At the DFT-r2SCAN level, Ho2Tm2Ir3 [R-3m] shows a shear modulus of 48 GPa and an elastic modulus (E) of 127 GPa.
According to DFT-r2SCAN, ZrPd2P2 [P-3m1] has a shear modulus of 57 GPa and an elastic modulus (E) of 153 GPa.
According to DFT-r2SCAN, Pb2MgTeO6 [Fm-3m] has a shear modulus of 72 GPa and an elastic modulus (E) of 183 GPa.
At the DFT-PBEsol level, Sr2Au3As [Fmmm] shows a shear modulus of 23 GPa and an elastic modulus (E) of 62 GPa.
At the r2SCAN+rVV10 level, xenotime-type HoAsO4 shows a shear modulus of 65 GPa and an elastic modulus (E) of 170 GPa.
At the DFT-r2SCAN level, CaCdSn [P-62m] shows a shear modulus of 31 GPa and an elastic modulus (E) of 76 GPa.
At the DFT-r2SCAN level, Ba4Nb2WO12 [R3m] shows a shear modulus of 62 GPa and an elastic modulus (E) of 158 GPa.
At the DFT-r2SCAN level, Ru6Ga5Ge [P-3m1] shows a shear modulus of 99 GPa and an elastic modulus (E) of 259 GPa.
According to DFT-r2SCAN, Ti4In2CO [P-3m1] has a shear modulus of 87 GPa and an elastic modulus (E) of 214 GPa.
At the r2SCAN+rVV10 level, Rb3SeS2 [P-62m] shows a shear modulus of 8 GPa and an elastic modulus (E) of 21 GPa.
At the DFT-r2SCAN level, Cs3AuSn4 [Pmmn] shows a shear modulus of 8 GPa and an elastic modulus (E) of 19 GPa.
According to r2SCAN+rVV10, MgB [R-3m] has a shear modulus of 66 GPa and an elastic modulus (E) of 160 GPa.
At the DFT-r2SCAN level, Sr3Al2Ge4 [C2/m] shows a shear modulus of 37 GPa and an elastic modulus (E) of 89 GPa.
At the r2SCAN+U level, Ca2Ni(OH)6 [P21/c] shows a shear modulus of 35 GPa and an elastic modulus (E) of 89 GPa.
According to DFT-r2SCAN, delafossite LuAgO2 [R-3m] has a shear modulus of 34 GPa and an elastic modulus (E) of 92 GPa.
According to DFT-r2SCAN, BiSbTeSe2 [R3m] has a shear modulus of 15 GPa and an elastic modulus (E) of 37 GPa.
At the DFT-r2SCAN level, In4SnSe4 [Pa-3] shows a shear modulus of 16 GPa and an elastic modulus (E) of 40 GPa.
At the r2SCAN+rVV10 level, RuMo2Se4 [P-1] shows a shear modulus of 33 GPa and an elastic modulus (E) of 82 GPa.
According to r2SCAN+U, ZnFe2O4 [Imma] has a shear modulus of 71 GPa and an elastic modulus (E) of 189 GPa. Experiment gives ZnFe2O4 (Fd-3m) a shear modulus of 62.5 GPa (single crystal, Hill average of ultrasonic elastic constants of Watanabe et al.).
According to DFT-r2SCAN, Li2HgSiO4 [I-42m] has a shear modulus of 43 GPa and an elastic modulus (E) of 112 GPa.
At the DFT-r2SCAN level, Ac4BiTe3 [I4/mmm] shows a shear modulus of 25 GPa and an elastic modulus (E) of 64 GPa.
According to DFT-r2SCAN, HfSi2O6 [C2/c] has a shear modulus of 62 GPa and an elastic modulus (E) of 155 GPa.
At the DFT-r2SCAN level, CrB-type HfPt shows a shear modulus of 62 GPa and an elastic modulus (E) of 169 GPa.
At the DFT-r2SCAN level, HfMoAl [Amm2] shows a shear modulus of 71 GPa and an elastic modulus (E) of 186 GPa.